ordered Ga₀.₅Al₀.₅N (space group P3m1, no. 156), (10-10) in-plane biaxial strain of -2.4% / GW (G0W0@PBE) / calculated band gap 4.11 eV
HfOSe (space group F-43m) / DFT-PBE / calculated band gap 0.95 eV
ordered HfSiSe₀.₅S₀.₅ (space group P4mm, no. 99), uniaxial ε_[001] = +1.5%, ε_⊥ = 0 / DFT-PBE / calculated band gap 0.00 eV
MnNiC₂O₆ (space group R-3, no. 148) / HSE03 / calculated band gap 4.07 eV
ordered W₀.₅Mo₀.₅O₃ (space group P4/mmm, no. 123), P = 10 GPa / LAK / calculated band gap 0.38 eV
K₄AgAuSbAs (space group Cm, no. 8) / B3PW91 / calculated band gap 2.00 eV
platinum disulphide, 2D sheet, with the lattice vectors of PtSe₂ / HSEsol / calculated band gap 2.10 eV
MgCdHgTe₃ (space group P3m1, no. 156) / GW (G0W0@PBE) / calculated band gap 0.82 eV
CaCdF4 (space group R-3m), +1.5% biaxial strain in the (10-10) plane / HSE06@PBE / calculated band gap 6.17 eV
germanium (space group C2/m, no. 12), P = 1.5 GPa / revTPSS / calculated band gap 0.00 eV
HfSnSi2O8 (space group I-4m2) / DFT-r2SCAN / calculated band gap 3.68 eV
Na2CuP (space group Cmcm) / PBEsol+D3(BJ) / calculated band gap 0.72 eV
ordered In₀.₇₅Ga₀.₂₅P (space group Pmm2, no. 25), (001) in-plane biaxial strain of -1.5% / HSE06@PBE / calculated band gap 1.61 eV; vs expt.: In0.75Ga0.25P (P63mc): band gap = 1.6 eV (nanostructure, 10 K, photoluminescence assigned to band-to-band emission)
ordered Hf₀.₂₅Zr₀.₂₅Ti₀.₅O₂ (space group Cmm2, no. 35), uniaxial strain ∥ [100]: -1% / DFT-HSE06 / calculated band gap 3.92 eV
ordered Sn₀.₅Ge₀.₂₅Si₀.₂₅ (space group P-4m2, no. 115), (001) in-plane biaxial strain of +1% / PBE+D3(BJ) / calculated band gap 0.00 eV
ordered Sn₀.₁₂₅Si₀.₈₇₅C (space group P3m1, no. 156), uniaxial ε_[0001] = -3%, ε_⊥ = 0 / GFN1-xTB (tight binding) / calculated band gap 2.00 eV
VNbN₂ (space group P-6m2, no. 187) / optB88-vdW / calculated band gap 0.00 eV
LaY₃O₆ (space group Cm, no. 8), uniaxial strain ∥ [001]: +1.6% / HSE06@PBE / calculated band gap 5.84 eV
ordered Ge₀.₅Si₀.₅O₂ (space group I4₁md, no. 109) / HSE06@PBE / calculated band gap 4.99 eV
HfTi₅N₆ (space group P-6m2, no. 187), with the lattice vectors of HfZr₅N₆ / PW91 / calculated band gap 0.00 eV
NbW3 (space group Cmmm) / DFT-PBE / calculated band gap 0.00 eV
SnGeSi₁₀ (space group Cm, no. 8), (001) in-plane biaxial strain of +2.4% / PBE0@PBE / calculated band gap 1.45 eV
SnSi5 (space group P3m1) / HSE06@PBE / calculated band gap 0.57 eV
Hf₅Al₂C₃ (space group R-3m, no. 166) / DFT-PBE / calculated band gap 0.00 eV
RuIr (space group Cmmm, no. 65) / LAK / calculated band gap 0.00 eV
Si2GeSn (space group Pmm2), -0.8% biaxial strain in the (001) plane / PBE0 (remark: doubtful: the step to a band edge, which was taken from another method's bands, may not hold here) / calculated band gap 1.17 eV
lanthanum oxide chloride (space group P4/nmm, no. 129) / GW (G0W0@PBE) / calculated band gap 6.54 eV
FePtPdNi (space group Pmmm, no. 47), P = 16 GPa / LDA (VWN) / calculated band gap 0.00 eV
Na₆CTe (space group P-6m2, no. 187) / PBE+rVV10L / calculated band gap 0.00 eV
GeZrO₃ (space group I4/m, no. 87), P = 0.5 GPa / revTPSS / calculated band gap 2.11 eV
Ba3Sn2 (space group P43212) / PBE0@PBE (remark: doubtful: the k-points may have missed a band edge, or a crossing of bands) / calculated band gap 1.45 eV
Ti₂W₅ (space group Fmmm, no. 69), uniaxial ε_[100] = +2%, ε_⊥ = 0 / RPBE / calculated band gap 0.00 eV